Formula, Space group, Case, Theory, Result, experiment
SrNbNO2, P4mm, -, revPBE0, calculated smallest direct gap 4.372 eV; energy relative to the Ima2 structure 8.700 meV/atom, "SrNbNO2 (alloy, I4/mcm): band gap = 1.9 eV (optical absorption edge)"
chalcopyrite AgAlSe2, I-42d, -0.5% biaxial strain in the (001) plane, HSE06 hybrid DFT, "calculated smallest direct gap 2.333 eV; energy relative to the unstrained cell 0.226 meV/atom; mean in-plane stress, positive in tension -0.278 GPa", "unstrained AgAlSe2 (chalcopyrite, I-42d): band gap = 2.55 eV"